| crystal | space group | case | lab value | functional | remark | result |
|---|---|---|---|---|---|---|
| ZrGeTe4 | Cmc21 | - | volume 29.04 Å³/atom (150 K, diffraction) | PBE | - | cell volume per atom 32.2 A^3/atom |
| manganese | Fm3̄m, cubic | (110) surface plane, slab thickness = 8.7 Å | - | PBEsol | doubtful | DOS within ~0.2 eV of EF 1.530 states/eV per atom |
| MoSBr | F4̄3m, cubic | - | - | PET-OMat-S (machine-learned potential) | - | cell volume per atom 21.5 A^3/atom |
| Li2BiAsO6 | R3 | - | - | PBE | - | formation energy per atom -1.38 eV/atom |
| TiW | Cmmm, orthorhombic | (100) surface plane, slab thickness = 9.4 Å | - | PBEsol | - | surface formation energy 2.91 J/m² |
| Bi2O2Se | I4/mmm | (101) surface, 3.7 Å film | - | PBE | - | E_vac − E_CBM 3.53 eV |
| anti-CdI2-type tantalum hemicarbide | - | neutral vacant C site, periodic cell with 27 atoms | - | PBEsol | - | DOS within ~0.4 eV of EF 0.412 states/eV per atom |
| GeSi₂ | Cm, monoclinic | Ga substituting for Si (site 8 of 8), 1 out of 16 | - | PBEsol | - | ΔE_sub 0.55 eV |
| Sc₄AlGaN₆ | C2/m, monoclinic | - | - | LDA | - | electron effective mass 0.33 m_0 |
| ordered Ge₁.₅Si₁.₅N₄ | Pm, monoclinic | neutral O interstitial, periodic cell with 28 atoms | - | LDA | - | max. displacement of host atoms 0.421 Å |
| cubic perovskite strontium chromite | - | neutral vacant Sr site, periodic cell with 40 atoms | - | vdW-DF2 | - | net spin magnetisation per cell 0.230 μ_B; highest spin magnetic moment among all atomic sites 1.407 μ_B |
| ScInAlGaN4 | P2/m | - | - | PBEsol | doubtful | ⟨ε∞⟩ 8.714 |
| rutile-type tungsten dioxide | - | (100) surface plane, slab thickness = 7.5 Å | - | PBE | - | DOS within ~0.2 eV of EF 0.370 states/eV per atom |
| indium | - | (001) slab, ≈11-Å-thick layer | - | PBEsol | doubtful: the k-mesh, or the interpolation on it, may be too coarse | DOS within ~0.2 eV of EF 0.491 states/eV per atom |
| corundum-type titanium(III) oxide | R3̄c, rhombohedral | (0001) surface plane, slab thickness = 4.7 Å | - | r2SCAN | - | DOS within ~0.2 eV of EF 0.667 states/eV per atom |
| BaSi2 | - | (11-20) film, about 10 Å thick, with Sr for the outermost Ba | - | LDA | - | vacuum work function 3.74 eV |
| alpha-sodium disulfide | - | (101̄0) surface plane, slab thickness = 11.0 Å | - | PBEsol | - | surface formation energy 0.48 J/m² |
| Mg₅ZnO₆ | C2/m, monoclinic | F substituting for O (next to 5 Mg and 1 Zn), 1 out of 12 | - | PBE | - | ΔE_sub 1.74 eV |
| BiSbSTe₂ | R3m, rhombohedral | N substituting for S, 1 out of 7 | - | PBE+D3(BJ) | - | ΔE_sub 3.03 eV |
| GST124 | R3m, rhombohedral | - | - | HSE06 | - | computed smallest valence-to-conduction band gap at the same k-point 0.359 eV |
| Ag₂Cd | Immm, orthorhombic | (010) surface plane, slab thickness = 8.3 Å | - | PBE | - | DOS within ~0.2 eV of EF 0.359 states/eV per atom |
| TlYS₂ | R3̄m, rhombohedral | - | - | WC | - | computed band gap 1.37 eV |
| scandium aluminate | R3c, rhombohedral | (112̄0) surface plane, slab thickness = 7.7 Å | - | PBE | - | E_vac − E_CBM 2.86 eV |
| TiSn₂Se₆ | C2/m, monoclinic | isolated sheet, 2 monolayers | - | r2SCAN | - | DOS within ~0.2 eV of EF 0.148 states/eV per atom |
| GeGaSbTe4 | R3m | - | - | rev-vdW-DF2 | - | a-axis length 4.176 Å; lattice constant c 40.30 Å; ρ 6.340 g/cc; nearest-neighbor distance averaged over all atoms 2.900 Å; mean interlayer d-spacing 13.43 Å |
| RhAl5 | Amm2 | - | - | PBEsol | - | a-axis length 4.432 Å; cell length b 2.963 Å; lattice constant c 13.80 Å |
| WSnTeSe₃ | C2/m, monoclinic | - | - | PET-OMAD-S (machine-learned potential) | doubtful: the cell and its end members may not have kept one structure | enthalpy of mixing ΔH_mix from the Imma end members WSnTe₄ and WSnSe₄ 3.97 meV per atom |
| TiVSi4 | P21/m | - | - | r2SCAN | - | DOS within ~0.4 eV of EF 0.439 states/eV per atom |
| monoclinic gallium(III) oxide | - | (100) surface plane, slab thickness = 12.1 Å | - | PBE0@PBE | - | valence band maximum below the vacuum level 8.79 eV |
| PbGe₇ | Pmm2, orthorhombic | - | - | PBE | - | DOS within ~0.4 eV of EF 0.083 states/eV per atom |
| thallium bismuth sulfide | R3̄m, rhombohedral | neutral S antisite on the Bi site, vs. pure elements, 28 atoms/cell | - | LDA | doubtful | defect formation enthalpy ΔHf 2.33 eV |
| InGaTe2 | - | Cd substituting for Ga in a sheet, 1 in 9 | - | PBE | - | ΔE_sub 0.53 eV |